First-principles data

Q: What does HSE give for tetragonal SnPb2SSe2 (space group I4mm)?
A: The formation enthalpy is -0.52 eV/atom.

Task: estimate the r2SCAN0 result for SnHg2ZnTe4 (space group P3m1) (remark: doubtful).
Answer: calculated lowest direct bandgap 1.334 eV

Q: What does PET-OMAD-S (machine-learned potential) give for monoclinic WScSr2S3O3 (space group Cm) (remark: without LO-TO splitting)?
A: The highest phonon wavenumber at q = 0 (without LO–TO splitting) is 725 1/cm.

Task: estimate the r2SCAN+D3(BJ) result for monoclinic Sn3ZrSe8 (space group P2/m).
Answer: formation enthalpy -0.70 eV/atom

Task: estimate the r²SCAN result for monoclinic V2TaN (space group C2/m).
Answer: dimensionless electron–phonon coupling λ_el-ph 0.365 and electron mean free path at 300 K 6.105 nm

Task: estimate the PET-MAD-S 1.6 (machine-learned potential) result for tetragonal SnTiZr (space group P4/nmm).
Answer: volume 21.2 A^3/atom

Task: estimate the r²SCAN result for L12 Ni3Pt (space group Pm-3m) (+1.5% equibiaxial strain in (001)).
Answer: calculated band gap 0.00 eV

Task: estimate the r2SCAN+rVV10 result for hexagonal molybdenum ditelluride (space group P-6m2).
Answer: calculated band gap 0.94 eV
As measured, MoTe2 (P63/mmc) has a band gap of 0.85 eV (ionic gate spectroscopy).

Q: What does r2SCAN+D3(BJ) give for cubic Ga2Ge2O7 (space group Fd-3m) (remark: doubtful)?
A: The directionally averaged hole effective mass (harmonic mean) is 1.585 m_e.

Task: estimate the GGA-PBEsol result for orthorhombic In4P2NSb (space group Pmm2).
Answer: formation enthalpy -0.01 eV/atom

Q: What does HSE give for tetragonal Ga4Pt3Ca (space group P4/mmm)?
A: The volume is 18.6 A^3/atom.

Q: What does r2SCAN+D3(BJ) give for tetragonal Hf3S2 (space group I4/mmm) (remark: without LO-TO splitting)?
A: The highest phonon wavenumber at q = 0 (without LO–TO splitting) is 311 1/cm.